As measured, Ta2Tl4S11 (P-1) has a volume of 25.74 Å³/atom (diffraction).
Q: What does optB86b-vdW give for Ta2Tl4S11 (P-1, #2)?
A: The mean atomic volume is 25.6 A^3/atom.